Calculations on Cs in Fm-3m with AM05 yield an atomic volume of 118 Å^3/atom. Experimentally, Cs (Im-3m) has a volume of 111.66 Å³/atom (78 K, diffraction).
Calculations on skutterudite RhAs3 with PBE+D3 yield an atomic volume of 19 Å^3/atom. In the lab, it shows a volume of 18.86 Å³/atom (diffraction).
Calculations on CaZn2N2 in P-3m1, no. 164 with SCAN yield an atomic volume of 12 Å^3/atom.
With revTPSS, we obtain for tenorite (CuO) an atomic volume of 11 Å^3/atom. When it is measured, the volume is 9.85 Å³/atom (diffraction).
Calculations on Cr3Si in Pm-3n with optB88-vdW yield an atomic volume of 11 Å^3/atom. Experimentally, Cr3Si (Pm-3n) has a volume of 11.81 Å³/atom (diffraction).
Calculations on ZnSeO3 in Pbca with B3LYP yield an atomic volume of 15 Å^3/atom. As measured, it has a volume of 13.40 Å³/atom (diffraction).
Calculations on α-ThC2 in C2/c, no. 15 with HSE yield an atomic volume of 15 Å^3/atom. Experiment gives ThC2 (C2/c) a volume of 14.69 Å³/atom (diffraction).
With HSE, we obtain for C15 CsBi2 an atomic volume of 39 Å^3/atom.
With revTPSS, we obtain for CuSiO3·H2O dioptase an atomic volume of 10 Å^3/atom. In the lab, it shows a volume of 9.34 Å³/atom (diffraction).
With vdW-DF-cx, we obtain for CeCo3B2 in P6/mmm, no. 191 an atomic volume of 11 Å^3/atom. Experiment gives it a volume of 11.23 Å³/atom (diffraction).
Calculations on RbOs2O6 in Fd-3m with vdW-DF-cx yield an atomic volume of 14 Å^3/atom. In experiments on RbOs2O6 (Fd-3m), the volume is 14.37 Å³/atom (300 K, diffraction).
Calculations on PrH2 in Fm-3m with BEEF-vdW yield an atomic volume of 14 Å^3/atom. Measurements on PrH2 (Fm-3m) find a volume of 13.99 Å³/atom (diffraction).
With PBE0, we obtain for RbAuI3 in C2/m, no. 12 an atomic volume of 45 Å^3/atom. Experiment gives it a volume of 40.85 Å³/atom (295 K, diffraction).
Calculations on YGa in Cmcm, no. 63 with r2SCAN+rVV10 yield an atomic volume of 24 Å^3/atom. As measured, YGa (Cmcm) has a volume of 23.79 Å³/atom (diffraction).
Calculations on MnTiO3-I with PBE+U yield an atomic volume of 11 Å^3/atom. Experiment gives it a volume of 10.89 Å³/atom (diffraction).
Calculations on CoTa2O6 in P42/mnm with r2SCAN+rVV10 yield an atomic volume of 11 Å^3/atom. Experiment gives it a volume of 11.43 Å³/atom (diffraction).
With HSE, we obtain for FeSb2O4 in P42/mbc an atomic volume of 16 Å^3/atom. In experiments on FeSb2O4 (P42/mbc), the volume is 15.58 Å³/atom (diffraction).
Calculations on EuZn2P2 in P-3m1, no. 164 with r2SCAN+D4 yield an atomic volume of 19 Å^3/atom.
Calculations on bromargyrite (AgBr) with optB88-vdW yield an atomic volume of 24 Å^3/atom. Experiment gives AgBr (Fm-3m) a volume of 24.07 Å³/atom (diffraction).
Calculations on 3R-ZrCl2 with vdW-DF3-opt2 yield an atomic volume of 21 Å^3/atom. As measured, ZrCl2 (R3m) has a volume of 21.33 Å³/atom (diffraction).
Calculations on CsCu2I3 in Cmcm, no. 63 with r²SCAN yield an atomic volume of 36 Å^3/atom. As measured, CsCu2I3 (Cmcm) has a volume of 34.94 Å³/atom (diffraction).
Calculations on GdB6 in Pm-3m, no. 221 with rev-vdW-DF2 yield an atomic volume of 10 Å^3/atom. Measurements on it find a volume of 9.93 Å³/atom (diffraction).
With LAK, we obtain for FeOCl in Pmmn, no. 59 an atomic volume of 17 Å^3/atom. Experiment gives it a volume of 16.47 Å³/atom (diffraction).
With r2SCANh, we obtain for K2CuGa3Se6 in C2/c, no. 15 an atomic volume of 26 Å^3/atom. As measured, it has a volume of 26.18 Å³/atom (293 K, diffraction).
Calculations on L12 Mn3Ir with PET-OMATPES (a learned potential that was trained on r2SCAN), at its own relaxed structure and not DFT's yield an atomic volume of 14 Å^3/atom.
Calculations on Tl4CdI6 in P4/mnc with rVV10 yield an atomic volume of 38 Å^3/atom. Measurements on Tl4CdI6 (P4/mnc) find a volume of 37.19 Å³/atom (293 K, diffraction).
With revPBE+D3, we obtain for EuVO4 in I41/amd an atomic volume of 14 Å^3/atom.
With r2SCAN+D4, we obtain for MgGa2S4 in C2/c, no. 15 an atomic volume of 21 Å^3/atom. Experiment gives it a volume of 20.81 Å³/atom (diffraction).
Calculations on perovskite KNiF3 with PBE0 yield an atomic volume of 13 Å^3/atom.
Calculations on tetragonal Na3SbS4 in P-42_1c, no. 114 with rVV10 yield an atomic volume of 23 Å^3/atom. In the lab, it shows a volume of 23.39 Å³/atom (diffraction).
With revPBE, we obtain for fluorite-type LuH2 in Fm-3m, no. 225 an atomic volume of 11 Å^3/atom. Experiment gives it a volume of 10.62 Å³/atom (diffraction).
Calculations on AuCu3-type LuPt3 with PBE0 yield an atomic volume of 17 Å^3/atom. Experiment gives LuPt3 (Pm-3m) a volume of 16.33 Å³/atom (diffraction).